1. rutile tin dioxide, at 5 GPa: DFT-r2SCAN Voigt–Reuss–Hill shear modulus 98.98 GPa, VRH Young's modulus 260.0 GPa, elastic tensor component C11 276.0 GPa, elastic tensor component C12 206.8 GPa, elastic tensor component C13 172.9 GPa [measured: SnO2 (P42/mnm) at ambient pressure: shear modulus = 98 GPa (polycrystal, 293 K), Young's modulus = 262 GPa (single crystal, Voigt-Reuss-Hill average of ultrasonic elastic constants), C11 = 261.7 GPa (single crystal), C12 = 177.2 GPa (single crystal), C13 = 155.5 GPa (single crystal)]
2. Ge2Si2TiV [F222]: vdW-DF volume 15.3 Å³ per atom
3. TiSiO4 [Cmmm], -0.75% biaxial strain in the (010) plane: DFT-PBEsol volume 9.0 Å³ per atom
4. HfSi3V2 [Cmmm]: PET-OMAD-S (machine-learned potential) E_f -0.36 eV atom⁻¹
5. CLi4O6Ti [C2], -1% biaxial strain in the (001) plane: DFT-r2SCAN theoretical smallest direct gap 4.777 eV
6. Cu2SeSO8 [Amm2]: PBEsol+U largest atomic spin magnetic moment 0.743 Bohr magnetons
7. rock-salt InN [Fm-3m], -0.75% biaxial strain in the (001) plane: MACE-MPA-0 (machine-learned potential) E_strained − E_unstrained 1.353 meV/atom, ⟨σ∥⟩ (tension positive) -2.287 GPa
8. Sc7V [P-6m2]: DFT-PBEsol density 3.415 g cm⁻³, mean nearest-neighbour (NN) spacing 3.030 Å, cell parameter a 3.224 Å, unit-cell edge length c 19.75 Å, mean distance between the scandium site and the 12 closest atoms 3.180 Å